We ran r²SCAN+SOC on orthorhombic Cu4TiTe2S2 in Fmm2 and found that its Cu4TiS4–Cu4TiTe4 mixing energy (I-42m endmembers as reference) is 40.71 meV atom⁻¹. We ran PBEsol+DMFT on cubic CrPd3 in Pm-3m (cell parameters taken from CrRh3) and found that its largest persistent d-electron local moment in the paramagnet is 3.976 μB and its largest instantaneous d-shell magnetic moment is 4.125 μB. When TaGaSeCl4 in C2 is calculated with hybrid DFT (HSE06), the computed E_g (direct) is 2.871 eV. When orthorhombic Zr2TiGeO8 in Imm2 is calculated with DFT (r2SCAN), the computed energy gap is 2.60 eV. We ran optB88-vdW on orthorhombic Mg2CdSe3 in Cmc2_1 and found that its ΔH_f is -1.10 eV/atom. When 1T-HfSe2 in P-3m1 is calculated with rVV10 (remark: without LO-TO splitting), the top zone-centre optical mode is 206 cm^-1. When Nowotny–Juza LiZnP is calculated with PET-MAD-S 1.6 (machine-learned potential), the direction-averaged lattice contribution to the thermal conductivity at room temperature is 9.517 W m⁻¹ K⁻¹ and the average lattice thermal conductivity of the isotopically pure crystal at room temperature is 9.798 W m⁻¹ K⁻¹. When tetragonal YPdAlSi2 in I-4m2 is calculated with DFT-PBEsol, the second-order elastic constant C33 is 202.6 GPa, the second-order elastic constant C44 is 46.68 GPa, the Drude ħω_p (rms average over x, y and z) is 3.396 eV, the basal-plane Drude plasma energy ħω_p is 3.151 eV, the ħω_p,c is 3.839 eV and the direction-averaged ρλ is 21.61 10⁻¹⁶ Ω m². When tetragonal NaLiTeO4 in I-4 (+2.4% strain along the [110] axis, no transverse cell relaxation) is calculated with revTPSS, the computed energy gap is 3.27 eV. When cubic Cs2OsZnC6N6 in Fm-3m is calculated with hybrid DFT (HSE06), the computed E_g (direct) is 5.816 eV and the median ħω of optical transitions is 10.25 eV. We ran DFT (r2SCAN) on tetragonal Li2RaPbSe4 in I-42m and found that its lowest optical phonon frequency at Γ (imaginary shown as negative) is 53.44 cm^-1. We ran BEEF-vdW on hexagonal Rb2CdZnAs2 in P-6m2 and found that its Voigt–Reuss–Hill shear modulus is 15.67 GPa, its polycrystalline Young's modulus (Hill) is 38.72 GPa, its second-order elastic constant C11 is 63.55 GPa, its second-order elastic constant C12 is 24.78 GPa, its second-order elastic constant C13 is 7.07 GPa and its second-order elastic constant C33 is 33.14 GPa. We ran hybrid DFT (HSE06) on orthorhombic Mg2CdZnSe4 in Pmm2 (remark: doubtful) and found that its m_h* (harmonic average over directions) is 0.409 m0. We ran LDA+U on orthorhombic CoPt3O6 in Cmmm (at 4 GPa) (remark: not the ground state) and found that its largest local spin magnetic moment μ_spin is 2.695 μB. We ran r²SCANh on trigonal RbK2Cl3 in P-3m1 and found that its computed E_g (direct) is 6.316 eV. When monoclinic Sc2In2YN5 in C2/m is calculated with DFT-PBEsol, the K_0 is 185 GPa. We ran PET-MAD-S 1.6 (machine-learned potential) on tetragonal Rh2ZnGa in P4/mmm and found that its K_0 is 182 GPa. When rhombohedral Y2CuTe in R3m is calculated with r²SCAN+SOC, the volume is 26.8 Å3/atom. When tetragonal Mg2HgZn2S5 in I-4m2 (at 1.5 GPa) is calculated with DFT (r2SCAN), the lowest optical phonon frequency at Γ (imaginary shown as negative) is 28.12 cm^-1, the one-third of the trace of the high-frequency dielectric tensor is 5.145, the orientationally averaged refractive index in the long-wavelength limit is 2.268 and the extraordinary minus ordinary refractive index is -0.058. We ran HISS on Ga4Al2Sb5As in C222 and found that its computed energy gap is 0.00 eV. When monoclinic TaVSi4 in Cm is calculated with PET-MAD-S 1.6 (machine-learned potential) (remark: without LO-TO splitting), the top zone-centre optical mode is 423 cm^-1. We ran hybrid DFT (HSE06) on orthorhombic SrLaPt2Ge6 in Amm2 and found that its computed energy gap is 0.00 eV. When SrPdZnGa in R3m is calculated with DFT (LDA), the computed energy gap is 0.00 eV. We ran DFT (r2SCAN) on hcp Ti (-1.6% uniaxial deformation along [1-100]) and found that its volume is 17.2 Å3/atom. Experiment gives unstrained Ti (P63/mmc) a volume of 17.66 Å³/atom (diffraction).